Computed values

With DFT (PBE), we obtain for tetragonal PbTiO3 in P4mm (-2.25% uniaxial strain along [001]) a lowest zone-centre optic mode frequency (negative when imaginary) of 95.76 1/cm, a ⟨ε∞⟩ of 6.270, a static refractive index n(0) averaged over directions of 2.504 and a Δn (ne − no) of -0.078. When unstrained PbTiO3 (P4mm) is measured, the electronic permittivity is 7 (300 K) and the refractive index is 2.668 (ceramic, at 633 nm, 300 K, ellipsometry).

Calculations on Li6CdZn in R-3m (-3.6% biaxial strain in the (0001) plane, other dimensions held) with DFT (PBEsol) yield an electronic density of states near the Fermi level (within about 0.2 eV) of 0.417 states/eV per atom, a strain-induced change in total energy of 10.20 meV atom⁻¹ and an avg. in-plane stress (+ = tension) of -2.772 GPa.

With PET-OMat-S (machine-learned potential), we obtain for NbTiSi2 in Pmmm an arithmetic mean of the Voigt and Reuss shear moduli of 63.76 GPa, a VRH Young's modulus of 167.2 GPa, a Poisson's ratio (Voigt–Reuss–Hill average) of 0.311, a longitudinal sound velocity vl (polycrystalline) of 6.617 km s⁻¹, a speed of sound (shear waves, polycrystal) of 3.464 km s⁻¹ and a Debye characteristic temperature from elastic data of 463.8 K.

With r²SCAN+rVV10, we obtain for 2H-CuGaO2 (remark: doubtful: it includes the strain energy of another functional's geometry) an E_rel vs. Cmmm (form 1) of -273.3 meV atom⁻¹.

With r²SCAN+D3(BJ), we obtain for Ga2AlP2N in P3m1 a V/N of 17.1 Å^3/atom.

Calculations on EuAg5 in P6/mmm (-0.5% (0001) biaxial strain) with DFT (PBE) yield a net magnetic moment μ of 1.19 Bohr magnetons per atom.

With DFT (PBE), we obtain for BAl3N4 in P-43m a static k value of 10.0.

Calculations on WC in P63mc (on the lattice of WN) with PET-MAD-S 1.6 (machine-learned potential) yield a bulk modulus K of 330 GPa. In the lab, unstrained WC (P-6m2) shows a bulk modulus of 421 GPa.